Calculated properties

* Sn2Mg (P-62m): OFR2 calculated energy band gap 0.0 eV
* full-Heusler AlCo2Mn, under biaxial strain of +1.6% in the (001) plane, other dimensions fixed: HSE12s net magnetization 2.0 μ_B/atom; vs expt.: unstrained AlCo2Mn (L2_1 Heusler, Fm-3m): saturation moment per atom 1.01 μB
* CuRu2Ta (I-4m2): MACE-MPA-0 (machine-learned potential) polycrystalline shear modulus in the Voigt-Reuss-Hill approximation 70.11 GPa, Young's modulus (Voigt–Reuss–Hill average) 190.8 GPa, c11 287.3 GPa, c12 237.3 GPa, c13 184.1 GPa, c33 284.8 GPa
* Nb2Ru2CN (Imm2): r2SCAN+SOC (remark: doubtful: it includes the strain energy of another functional's geometry) E_form -0.2 eV per atom
* Rh2RuLaB (P4/mmm), lattice fixed to that of ScRuRh2B: LDA+SOC mean density of states in a window of roughly ±0.2 eV centred on E_F 0.653 states/eV per atom
* SrGaAs (P3m1): TASK orientationally averaged effective hole mass (harmonic average) 0.315 m_0
* WNbTi2N2 (P4mm): PET-MAD-S 1.6 (machine-learned potential) c44 92.04 GPa, ν_H 0.317, polycrystalline longitudinal sound velocity 5.835 km s⁻¹, polycrystalline shear wave velocity 3.020 km s⁻¹, elastic Debye temperature θ_D 435.8 K
* AgRb3Cs2O2Te (Pmm2): GAM (remark: doubtful) static dielectric constant 9
* Ni2Ta (Fd-3m): PET-OMat-S (machine-learned potential) lowest zone-centre optic mode frequency (negative when imaginary) 81.51 1/cm
* W5Ru3 (P-4m2): HSE E_form 0.1 eV per atom
* β-AuTi3: LDA mean density of states in a window of roughly ±0.2 eV centred on E_F 0.917 states/eV per atom
* ordered Cd0.75Hg0.25Te (P-4m2): PET-OMAD-S (machine-learned potential) (remark: without LO-TO splitting) maximum zone-center phonon frequency (no LO-TO splitting) 154 1/cm
* BiY2O2 (I4/mmm): r²SCAN lowest zone-centre optic mode frequency (negative when imaginary) 58.64 1/cm
* SrLi2I4 (C2/m): GGA-PBEsol lowest zone-centre optic mode frequency (negative when imaginary) 25.12 1/cm, average high-frequency dielectric constant 3.447, long-wavelength refractive index n_∞ averaged over polarisation directions 1.857
* ZnPt3O6 (Cmmm): HSE calculated energy band gap 1.2 eV
* MgGeN2 (I-42d), -1.2% biaxial strain in the (110) plane: M06-SX calculated energy band gap 4.5 eV; vs expt.: MgGeN2 (Pna21): band gap 4.28 eV (film, optical transmittance)
* Pd2CaBaO6 (Amm2): r2SCAN+D3(BJ) (remark: doubtful) average high-frequency dielectric constant 9.542, long-wavelength refractive index n_∞ averaged over polarisation directions 3.089
* PbZnAg2Te4 (I-42m): MS-PBEl mean density of states in a window of roughly ±0.2 eV centred on E_F 0.321 states/eV per atom
* CaMgCd2Se4 (P2/m): GGA-PBEsol polycrystalline shear wave velocity 2.338 km s⁻¹, elastic Debye temperature θ_D 274.7 K
* Hf3SnCGe3 (P3m1): r²SCAN calculated energy band gap 0.0 eV
* Ca6S5 (C2/m): r²SCAN (remark: doubtful) average electron effective mass 0.61 m_0
* RhIrCa (Imma): MACE-MPA-0 (machine-learned potential) E_form -0.5 eV per atom
* Cu3Rh2 (C2/m): HSE calculated energy band gap 0.0 eV
* Mg3ZrRh4 (P4/mmm): MACE-MPA-0 (machine-learned potential) E_form -0.7 eV per atom
* CoFeS2 (P-4m2): PBEsol+SOC (remark: doubtful: it includes the strain energy of another functional's geometry) alloy formation enthalpy from the P4/nmm parent compounds FeS and CoS -44.41 meV/atom
* AlGa2AgGd (I-4m2): PBEsol+SOC net magnetization 1.4 μ_B/atom
* Au4ScHfMg2Sr2 (C222): HSE calculated energy band gap 0.0 eV
* PdYAs (P-6m2): LDA mean atomic volume 19 Å3/atom
* Zn5CdMgO7 (R3m): MACE-MPA-0 (machine-learned potential) c44 29.28 GPa, ν_H 0.359, polycrystalline longitudinal sound velocity 5.624 km s⁻¹, polycrystalline shear wave velocity 2.639 km s⁻¹, elastic Debye temperature θ_D 376.4 K
* AgFeO4 (I-4), lattice fixed to that of RuAgO4: r²SCAN (remark: doubtful: it relaxed to a cell whose proportions differ from the given one's by over 8%) lowest zone-centre optic mode frequency (negative when imaginary) 81.44 1/cm
* LiH2N (P-421m): LDA E_form -0.7 eV per atom; vs expt.: LiH2N (I-4): formation enthalpy -179.5 kJ/mol (powder, 298.15 K, National Bureau of Standards selected thermochemical value)
* Ba2TeBr2 (R-3m): PBEsol+D3(BJ) mean atomic volume 39 Å3/atom